Calculated properties

Fe1 Ni2 Pd6 in No. 69, +2.4% biaxial strain in the (001) plane, other dimensions held by r2SCAN meta-GGA => density of states within about 0.2 eV of the Fermi level 0.688 states/eV per atom, spin polarisation near the Fermi level -60.78 %, largest spin moment on one atom 3.465 μB
CoNi2Sn3 in P-3m1 by r2SCAN+rVV10 => density of states within about 0.2 eV of the Fermi level 0.429 states/eV per atom
Hf2 Mo1 in No. 12 by HSE06 hybrid DFT => density of states within about 0.2 eV of the Fermi level 0.594 states/eV per atom
indium(III) antimonide in No. 160, on the lattice of BiSb by vdW-DF-C09 => density of states within about 0.2 eV of the Fermi level 0.752 states/eV per atom, mean Fermi velocity 8.631 10⁵ m/s, shear modulus (Hill average) 11.08 GPa, Young's modulus (Hill average) 28.26 GPa, Poisson's ratio (Hill average) 0.275, longitudinal speed of sound in a polycrystal 2.453 km/s; vs expt.: unstrained InSb (F-43m): shear modulus 23 GPa (isotropic average), Poisson's ratio 0.298 (isotropic average of measured elastic constants), longitudinal speed of sound 3.59 km/s (293 K); unstrained InSb (zincblende, F-43m): Young's modulus 61.9 GPa (isotropic polycrystal average)
Cu1 In1 Sn6 in No. 148, -3.6% uniaxial strain along [1-100] by GGA-PBEsol (remark: doubtful) => density of states within about 0.2 eV of the Fermi level 0.453 states/eV per atom, energy relative to the unstrained cell 2.158 meV/atom
As1 S4 Sc5 in No. 71 by DFT-LDA => density of states within about 0.2 eV of the Fermi level 0.478 states/eV per atom
B1 Mg2 Pd6 in No. 225 by GGA-PBEsol => density of states within about 0.2 eV of the Fermi level 0.389 states/eV per atom, shear modulus (Hill average) 57.65 GPa, Young's modulus (Hill average) 154.4 GPa, elastic constant C11 215.7 GPa, elastic constant C12 131.9 GPa, elastic constant C44 71.39 GPa
Al3 Cu3 Ir1 in No. 160 by vdW-DF => density of states within about 0.2 eV of the Fermi level 0.352 states/eV per atom